Hf2VW in Fm-3m (on the lattice of Nb2VW) was studied in r2SCAN+D3(BJ), where its magnetic moment per atom equals 0.70 μB per atom.
Within LDA, Mg3Zn3Y4Mn2 in I4/mmm is found to have a magnetic moment per atom of 0.58 μB per atom.
PtCo2Cu3 in P-6m2, No. 187 was studied in PBEsol, where its magnetic moment per atom equals 0.57 μB per atom.
FeIr3 in P4/mmm, No. 123 (+1.2% (110) biaxial strain) was studied in r²SCAN, where its magnetic moment per atom equals 0.00 μB per atom.
Within BEEF-vdW, Co3Ag2Al in C2/m, No. 12 is found to have a magnetic moment per atom of 0.81 μB per atom.
RbCrF6 in R-3, No. 148 (-3.6% (0001) biaxial strain) was studied in mBJ, where its magnetic moment per atom equals 0.12 μB per atom.
MgVI4 in R-3m, No. 166 was studied in LDA, where its magnetic moment per atom equals 0.50 μB per atom.
Within PBEsol, Ti3CuZn2 in P4/mmm, No. 123 (remark: doubtful) is found to have a magnetic moment per atom of 0.06 μB per atom.
ZrVRu2 in P4/mmm, No. 123 was studied in HSE12s, where its magnetic moment per atom equals 0.32 μB per atom.
LiCo2GaO4 in I-42m, No. 121 was studied in LDA+U (remark: not the ground state), where its magnetic moment per atom equals 0.75 μB per atom.
Mn2CoGe in F-43m, No. 216 (+1.5% axial strain in the [001] direction) was studied in PBEsol (remark: doubtful), where its magnetic moment per atom equals 0.75 μB per atom. In experiments on unstrained Mn2CoGe (F-43m), the saturation moment per atom is 0.7475 μB (polycrystal, 5 K, SQUID).
nickel carbodiimide (NiCN2) in R-3m, No. 166 was studied in AM05, where its magnetic moment per atom equals 0.00 μB per atom.
Within WC, ErPtSb in F-43m is found to have a magnetic moment per atom of 0.91 μB per atom.
Within PBEsol, spinel MnV2O4 (remark: not the ground state) is found to have a magnetic moment per atom of 1.22 μB per atom. When it is measured, the saturation moment per atom is 0.3 μB (spinel).
L10 FePt in P4/mmm was studied in WC, where its magnetic moment per atom equals 1.63 μB per atom. Measurements on FePt (P4/mmm) find a net moment of 1.7 μB/atom.
Y2Co2Cu in Immm, No. 71 (cell parameters taken from Y2Ir2Cu) was studied in PBEsol, where its magnetic moment per atom equals 0.08 μB per atom.
Within BLYP, Nb2Mn3Si in R-3m, No. 166 is found to have a magnetic moment per atom of 0.51 μB per atom.
Within r²SCAN, SbRuF6 in R-3, No. 148 is found to have a magnetic moment per atom of 0.12 μB per atom.
Ti3Cr2Si2C7 in R3m, No. 160 was studied in HSE06, where its magnetic moment per atom equals 0.29 μB per atom.
VMoTaO6 in P4_2nm, No. 102 was studied in r²SCAN (remark: not the ground state), where its magnetic moment per atom equals 0.44 μB per atom.
TaGaCo2 in I4/mmm, No. 139 was studied in PBEsol+SOC, where its magnetic moment per atom equals 0.48 μB per atom.
infinite-layer LaNiO2 (-3% (100) biaxial strain) was studied in HSE06, where its magnetic moment per atom equals 0.25 μB per atom.
VMoS2Se2 in P-6m2 was studied in r2SCAN+rVV10+SOC, where its magnetic moment per atom equals 0.16 μB per atom.
B2 CoFe in Pm-3m, No. 221 was studied in mTASK, where its magnetic moment per atom equals 2.48 μB per atom. When it is measured, the saturation moment per atom is 2.42 μB (magnetization).